At the HSE03 level, Zn$_3$Ag$_2$Rh (P4/mmm) shows an atomic volume of 15.2 Å³/atom.
At the SevenNet-0 (machine-learned potential) level, Cu$_2$YbLiP$_2$ (P$\bar{3}$m1) shows an atomic volume of 15.1 Å³/atom.
At the PET-OMat-S (machine-learned potential) level, TaNbO5 (Cm) shows an atomic volume of 18.7 Å³/atom.
According to PET-OMat-S (machine-learned potential), Ga$_2$SiSe (I$\bar{4}$2d) has an atomic volume of 24.0 Å³/atom.
According to MS1, ordered Mg$_{0.4}$Cd$_{0.4}$Hg$_{0.2}$Se$_{0.2}$Te$_{0.8}$ (Cm) has an atomic volume of 33.4 Å³/atom.
According to HSE06, SnHfO$_4$ (Cmmm) has an atomic volume of 12.3 Å³/atom.
At the r2SCAN+rVV10 level, ZrAg$_3$NaS$_4$ (P$\bar{4}$3m) shows an atomic volume of 24.8 Å³/atom.
At the r2SCAN level, scheelite HfGeO$_4$ shows an atomic volume of 10.3 Å³/atom. Experiment gives it a volume of 10.34 Å³/atom (diffraction).
At the r2SCAN level, IrSn4 (P4/nbm) shows an atomic volume of 23.2 Å³/atom. In experiments on IrSn4 (I41/acd), the volume is 22.66 Å³/atom (diffraction).
At the r2SCAN+D3(BJ) level, AgNCO (P21/m) shows an atomic volume of 14.2 Å³/atom. In the lab, AgNCO (P21/m) shows a volume of 14.89 Å³/atom (diffraction).
At the PET-OMat-S (machine-learned potential) level, ZnPt$_4$Sc$_5$ (P4/mmm) shows an atomic volume of 18.2 Å³/atom.
According to PET-OMat-S (machine-learned potential), K2CdSnS4 (I-42m) has an atomic volume of 26.9 Å³/atom.
At the LDA level, Zn$_2$CdS$_2$Se (R3m) shows an atomic volume of 21.6 Å³/atom.
According to PBEsol, Al$_4$Ga$_3$LaO$_{12}$ (Cm) has an atomic volume of 11.5 Å³/atom.
According to rev-vdW-DF2, PtVSnS$_6$ (Cm) has an atomic volume of 20.0 Å³/atom.
According to r2SCAN+D3(BJ), TiZr$_2$N (P6$_3$/mmc) has an atomic volume of 16.5 Å³/atom.
According to BEEF-vdW, ScSbS$_3$ (P2$_1$/m) has an atomic volume of 25.0 Å³/atom.
According to PET-MAD-S 1.6 (machine-learned potential), AgBC$_4$PN$_3$ (R3m) has an atomic volume of 20.3 Å³/atom.
According to PBEsol+D3(BJ), LiCdHgGaTe4 (I-4) has an atomic volume of 30.9 Å³/atom.
According to PBEsol, Na3Ba2CaSb2Bi (Amm2) has an atomic volume of 32.6 Å³/atom.
At the PET-OMat-S (machine-learned potential) level, In$_3$Pt$_2$Rh$_2$Sc (Cm) shows an atomic volume of 17.4 Å³/atom.
According to PET-OMat-S (machine-learned potential), Al$_2$Cu$_2$PtRhTi$_2$ (P$\bar{4}$m2) has an atomic volume of 14.3 Å³/atom.
At the SevenNet-0 (machine-learned potential) level, AgCo$_3$Ir$_2$ (P3m1) shows an atomic volume of 13.3 Å³/atom.
According to rev-vdW-DF2, ordered WSe$_{0.5}$Te$_{1.5}$ (P2$_1$/m) has an atomic volume of 24.4 Å³/atom.